Calculated properties

compound  space group  expt.  method  result
Ti4O7  P1, triclinic  Ti4O7 (P-1): volume = 10.57 Å³/atom (diffraction)  r²SCAN+U  atomic volume 11 Å³/atom
Li6Rh2In  R-3m, rhombohedral  -  r2SCAN  atomic volume 15 Å³/atom
SrAgP  P6_3/mmc, hexagonal  -  r2SCAN  net magnetic moment μ 0.0 μB/atom
In2Te  P4/nmm, tetragonal  -  r²SCAN+rVV10  net magnetic moment μ 0.0 μB/atom